{"compound": "beta-silicon nitride", "space_group": "P6₃/m", "method": "DFT (r2SCAN)", "lowest optical phonon frequency at Γ (imaginary shown as negative) [cm^-1]": 185.0, "directionally averaged lattice thermal conductivity κL at 300 K [W/(m K)]": 196.7, "κL (⊥ c, 300 K) [W/(m K)]": 134.9, "κL,c(300 K) [W/(m K)]": 320.1, "Tr(κL)/3 at 300 K with zero isotopic mass variance [W/(m K)]": 207.1, "experiment": "thermal conductivity = 29 W/(m K) (ceramic, hot-pressed sintered body), thermal conductivity = 69 W/(m K) (in the basal plane, 300 K), thermal conductivity = 180 W/(m K) (β, single crystal, along c, single grain within a sintered ceramic, thermoreflectance microscopy)"}
{"compound": "Nb₂TiSiC₄", "space_group": "P3m1", "system": "[11̄00]–[0001] shear strain: +1.5%", "method": "LAK", "electronic DOS in a window of about ±0.2 eV centered on the Fermi energy [states/eV per atom]": 0.438}
{"compound": "NiAu₂In", "space_group": "P4/mmm", "method": "vdW-DF-C09", "electronic DOS in a window of about ±0.2 eV centered on the Fermi energy [states/eV per atom]": 0.552, "average electron speed at the Fermi level [10⁵ m/s]": 5.306}
{"compound": "Ti2MoCu6", "space_group": "P6/mmm", "method": "hybrid DFT (HSE06)", "remark": "doubtful: it includes the strain energy of another functional's geometry", "formation energy per atom [eV/atom]": 0.07}
{"compound": "NiAs-type magnesium sulphide", "space_group": "P6₃/mmc", "method": "AFQMC", "cohesive energy per atom [eV/atom]": 4.006, "experiment": "MgS (Fm-3m): cohesive energy = 185 kcal/mol (six-coordinate structure)"}
{"compound": "Cs2LiAlF6", "space_group": "P-3m1", "method": "DFT-LDA", "formation energy per atom [eV/atom]": -3.40}
{"compound": "Zr₂Se", "space_group": "P6₃/mmc", "method": "hybrid DFT (HSE06)", "electronic DOS in a window of about ±0.2 eV centered on the Fermi energy [states/eV per atom]": 0.412}
{"compound": "Hg₄Cu₄As₃P", "space_group": "I4mm", "method": "vdW-DF3-opt2", "formation energy per atom [eV/atom]": 0.17}
{"compound": "NbAuPd", "space_group": "Cmme", "method": "DFT (PBEsol)", "remark": "doubtful: it relaxed to a cell whose proportions differ from the given one's by over 8%", "cell volume per atom [Å3/atom]": 16.3}
{"compound": "ZrTi₂Se₆", "space_group": "R3̄", "method": "r²SCAN+D3(BJ)", "remark": "without LO-TO splitting", "highest phonon wavenumber at q = 0 (without LO–TO splitting) [cm^-1]": 286}
{"compound": "Li₂InGaTe₄", "space_group": "I4̄", "system": "under 8 GPa pressure", "method": "DFT (r2SCAN)", "lattice parameter a [angstrom]": 5.975, "c lattice constant [angstrom]": 11.77, "D_calc [g/cm³]": 5.603, "average nearest-neighbor distance [angstrom]": 2.544}
{"compound": "MnOsAl", "space_group": "P4/nmm", "method": "PET-OMat-S (machine-learned potential)", "lowest optical phonon frequency at Γ (imaginary shown as negative) [cm^-1]": 111.2}
{"compound": "Ti₂VAlN₂", "space_group": "Imm2", "method": "PET-OMat-S (machine-learned potential)", "remark": "without LO-TO splitting", "highest phonon wavenumber at q = 0 (without LO–TO splitting) [cm^-1]": 668}
{"compound": "TiSi₃C₄", "space_group": "Pmm2", "method": "PET-MAD-S 1.6 (machine-learned potential)", "cell volume per atom [Å3/atom]": 11.0}
{"compound": "SrNiAuCd", "space_group": "R3m", "system": "+4.5% biaxial strain in the (11-20) plane, other dimensions held", "method": "SevenNet-l3i5 (machine-learned potential)", "strain energy Es [meV atom⁻¹]": 26.58, "average of the two in-plane principal stresses (tension taken as positive) [GPa]": 3.581}
{"compound": "MgInCl3", "space_group": "Pm-3m", "method": "AM05", "calculated lowest direct bandgap [eV]": 3.489}